Calculated properties

WC predicts that Sc₂LuN₃ in Immm (+2.4% uniaxial strain along [001]) has a cell volume per atom of 12.0 Å³ per atom.
MACE-MPA-0 (machine-learned potential) gives NiPd₂Co in Pmm2 an E_f of 0.04 eV/atom.
SevenNet-0 (machine-learned potential) gives ordered InAl₀.₅Ga₀.₅O₃ in R3 a wavenumber of the lowest-lying optical phonon at the Brillouin zone centre (negative if imaginary) of 130.9 cm-1.
PET-OMat-S (machine-learned potential) predicts that B31 MnP (+3% uniaxial strain along [010]) has a strain energy of 5.714 meV atom⁻¹ and a σ_uniaxial (tensile > 0) of 4.813 GPa.
DFT-PBE gives NiMo₂ in Fm-3m (remark: doubtful) an avg. Fermi velocity vF of 3.585 10⁵ m/s.
DFT (LDA) gives alpha-PtO₂ in P-3m1 a calculated E_gap of 1.21 eV. Experiment gives PtO2 (P-3m1) a band gap of 1.8 eV (nanostructure, quoted from Jin et al.).
DFT-PBE gives Ag₇Nb in Im-3m a volumetric mass density of 9.772 g/cc, a mean nearest-neighbour (NN) spacing of 2.860 angstrom, an a of 6.605 angstrom and an average distance from the Ag site to its 8 nearest neighbors of 2.860 angstrom.
DFT-PBEsol gives ordered Ga₀.₈Al₀.₂N in I-4m2 a cell volume per atom of 11.3 Å³ per atom.
DFT-PBEsol gives kesterite ZnCu₂GeSe₄ a cell volume per atom of 21.5 Å³ per atom. As measured, ZnCu2GeSe4 (I-42m) has a volume of 21.73 Å³/atom (diffraction).
DFT-r2SCAN predicts that KFeTe2 in C2/c (remark: doubtful: it includes the strain energy of another functional's geometry) has an E_f of -0.61 eV/atom.
LAK gives EuO in Fm-3m (+1% uniaxial strain along [111]) a net magnetization of 3.50 μ_B/atom. When unstrained EuO (Fm-3m) is measured, the saturation moment per atom is 3.4 μB (ground state).
DFT-r2SCAN gives Ca3SiS in Imma a cell volume per atom of 28.3 Å³ per atom.
DFT-PBEsol gives HgPbSSe in R3m a calculated direct gap Eg,dir of 0.791 eV.
DFT-PBE predicts that ordered TiCl₁.₅I₁.₅ in Amm2 (remark: doubtful) has an average DOS within approximately ±0.2 eV of the Fermi level of 0.541 states/eV per atom and a spin polarization near the Fermi level of 43.51 %.
LDA+U predicts that SnIn₂NiO₆ in P-6m2 (+2.4% biaxial strain in the (0001) plane) (remark: doubtful: the k-mesh, or the interpolation on it, may be too coarse) has an average DOS within approximately ±0.2 eV of the Fermi level of 0.116 states/eV per atom.
SCAN predicts that ordered Hf₀.₅Ti₀.₅O₂ in Pmmm has a calculated direct gap Eg,dir of 2.282 eV.